Calculated properties

Formula; Space group; System; Theory; Remark; Result; experiment
polar orthorhombic (Pca21) Hf0.5Zr0.5O2 with Gd on 12.5% of the cation sites and compensating vacancies on 3.12% of the O sites; -; (001) film at +2% biaxial strain, one quasi-random Hf14Zr14Gd4O62 cell, single domain, axis 1 the long one and 3 along the polarization as counted from fluorite; DFT-LDA; not checked against measurements; "elastic constant C44 73 GPa; elastic constant C55 57 GPa; elastic constant C66 90 GPa"; -
amorphous In-Ga-Zn oxide (In:Ga:Zn = 5:1:3); -; "O atom (bonded to 1 In, 1 Ga and 1 Zn; 2.91 Å from the defect) at interstitial H (charge -1; as H on metal; nearest metals Zn at 1.7 Å, Ga at 1.7 Å, Zn at 2.8 Å, Zn at 2.9 Å and Ga at 3.1 Å)"; r2SCAN meta-GGA; "not checked against measurements; a learned potential made the glass; usually not the lowest form at this charge; includes a lasting rearrangement of the glass; without the cell's charged background, about 0.2 eV higher per unit of positive charge; with the core hole its sign may differ"; "initial-state O 1s binding-energy shift (relative to its element's mean in the defect-free film) -0.23 eV; initial-state O 1s binding-energy shift (relative to the same atom without the defect) 0.11 eV"; -
amorphous In-Ga-Zn oxide (In:Ga:Zn = 2:1:1); -; "O atom (bonded to 1 In, 1 Ga and 2 Zn; 3.24 Å from the defect) at interstitial H (charge -1; as a hydroxyl; nearest metals Zn at 2.5 Å, Zn at 2.6 Å, In at 2.6 Å, In at 2.8 Å and Ga at 2.8 Å)"; HSE06 on r²SCAN geometries; "such values missed their lab check; a learned potential made the glass; metals trap two of the electrons, and in HSE06 such forms are almost never as stable as charge +1; includes a lasting rearrangement of the glass"; quadrupole coupling C_Q of ¹⁷O -2.42 MHz; -
WF5* → WF4* + F* on W(110); -; -; optB88-vdW//rev-vdW-DF2; "the same calculation in rev-vdW-DF2 missed its lab check; the saddle is mainly another motion than the bond's breaking"; activation barrier from the adsorbed reactant 0.28 eV; -
the aqueous cleavage of the Sn-O bond of Sn(OH)3-OSn(OH)3 (a cluster model of SnO2) by F⁻; -; no further explicit waters, etchant at 1 mol/L, a path on which the metal first binds the new group; PBE0-D3(BJ)/SMD//B3LYP-D4; "this method missed its lab check; the metal has fewer neighbors than in many solids, so may react far more easily than its film; the metal may hold too few waters; with so few waters the separated reactants lie too high, so the etchant seems too reactive; ωB97M-V's barriers on metals are below measured ones; forms with a further bridge, which can be much lower, were left out"; "Gibbs energy barrier at 25 °C (largest rise from the reactants or any minimum reached first) 101.2 kJ/mol; log10 of the Eyring rate per bond in s⁻¹ (25 °C, 1 mol/L of etchant) -4.9"; -
β-SiC; -; Na atom occupying a C lattice site (NaC), charge +3, Na relaxed off the site, no free-carrier scattering, 1e20 defects/cm³; r²SCAN + T-matrix and Boltzmann transport; "this method missed its lab check on dopants that give free carriers; rough, as an atom is too loosely held to be harmonic"; lattice thermal conductivity at 300 K (with only the defect's mass change) 462 W/(m K); -
gas-phase reaction GeCl3(acac) → GeCl2(acac) + Cl; -; acac: acetylacetonato; a collision-limit estimate on r²SCAN-D4//PBE0-D3(BJ); not checked against measurements; "log10 of an upper bound on the high-pressure rate constant in s⁻¹ (200 °C) -18.9; log10 of an upper bound on the high-pressure rate constant in s⁻¹ (300 °C) -12.7; log10 of an upper bound on the high-pressure rate constant in s⁻¹ (400 °C) -8.3"; -
SnCdO3; Pnma; -; DFT-LDA; this method missed its lab check; calculated band gap 1.10 eV; band gap 3.0 eV (powder)
short-circuited TiN(111)/wz-Ga0.67Sc0.33N(0001)/TiN(111) heterostructure with each electrode terminated by its Ti plane; -; 8 cation planes thick, ordered alloy with zigzag chains of the rarer cation, rock-salt TiN strained to fit the film, single domain, at the interface that the polarization points away from; r²SCAN+rVV10; "not checked against measurements; an interface reacted"; "areal density of contacts from the film's Sc to the electrode's Ti 10.6 per nm²; shortest length of contacts from the film's Sc to the electrode's Ti 2.95 Å; mean length of contacts from the film's Sc to the electrode's Ti 3.00 Å"; -
NiMoP2; P63/mmc; r2SCAN structure; LAK; -; "product ρλ of resistivity and mean free path (constant mean free path, along a) 23.3 ×10⁻¹⁶ Ω m²; product ρλ of resistivity and mean free path (constant mean free path, along c) 21.7 ×10⁻¹⁶ Ω m²; product ρλ of resistivity and mean free path (constant mean free path, from the conductivity's mean over directions) 22.7 ×10⁻¹⁶ Ω m²"; -
amorphous SiO2 with a surface OH density of 4.1 nm⁻²; -; reaction O-H* + SiH2(NEt2)2 → O-SiH(NEt2)2* + H2 (first ligand exchange), 1.45 nm² cell; rev-vdW-DF2//r²SCAN+rVV10; "not checked against measurements; one patch of a glass that a learned potential made"; "adsorption energy before reaction (negative if bound) -1.18 eV; reaction energy (from the separated reactants to the separated products) -1.92 eV; reaction energy (from the separated reactants to the separated products, at the best site found) -1.98 eV; reaction energy (from the separated reactants to the adsorbed products, before desorption) -1.98 eV; desorption energy of the gaseous product 0.07 eV"; -
bare α-Al2O3(0001); -; "surface O atom (bonded to 3 Al, and to Al of the adsorbate; 0.2 Å below the adsorbate-free surface's top heavy atom; one of 3 alike) beside intact adsorbed AlMe3, coverage 0.73 per nm²"; r²SCAN ΔSCF on r²SCAN+rVV10 geometries; "its lab check passed, but had no case like this; at best metastable, as a reacted form is lower"; "core-level O 1s binding energy (from the vacuum level of the adsorbate-free surface, calibrated to one measured line) 536.25 eV; core-level O 1s binding-energy shift (relative to the substrate's own line) 0.91 eV; initial-state part of the O 1s shift (relative to the substrate's own line) 0.62 eV; final-state (screening) part of the O 1s shift (relative to the substrate's own line) 0.29 eV"; -
amorphous indium gallium zinc oxide with an atomic ratio of In:Ga:Zn = 10:1:1; -; "O atom (bonded to 3 In; to 3 In and 1 Zn without the defect; 2.15 Å from the defect) at an O vacancy holding one H (charge -1; as H on metal; the missing O was bonded to 3 In and 1 Zn; nearest metals In at 1.7 Å, In at 2.0 Å, In at 2.3 Å, In at 3.5 Å and In at 3.9 Å)"; r2SCAN meta-GGA; "such values missed their lab check; a learned potential made the glass; it may ionize in a larger cell; metals trap two of the electrons, and in HSE06 such forms are almost never as stable as charge +1"; "quadrupole coupling C_Q of ¹⁷O 4.83 MHz; field-gradient asymmetry η 0.52"; -
2H-WS2:N (P63/mmc, [N] = 7.7×10²⁰ cm⁻³, 2.08% of S sites); -; bulk layered crystal, periodic array of neutral dopants, at the undoped r2SCAN+rVV10 lattice, no spin-orbit coupling; LAK on r²SCAN+rVV10 geometries; not checked against measurements; "Fermi level below the valence band edge (undoped host with as many holes in rigid bands) 0.437 eV; density of states at the Fermi level (undoped host with as many holes in rigid bands) 3e+21 per eV per cm³"; -
a free-standing (100) film of 6 cation layers cut from non-polar orthorhombic (Pbcn) HfO2; -; indexed on a 4.9 × 5.7 × 5.2 Å cell, at -1.5% biaxial strain, bare; HSE06 on r²SCAN+rVV10 geometries; "this method missed its lab check; the k-mesh can miss a band edge"; ionisation energy (from the bulk band edge, mean of both faces) 8.76 eV; -
reaction Al(C2H5)2(Cp)* → Al(C2H5)2* + (Cp)* on Al/Sc-terminated Al3Sc(111); -; -; RPBE//rev-vdW-DF2; this method puts whole depositions too far uphill; reaction energy (each species adsorbed separately) -1.45 eV; -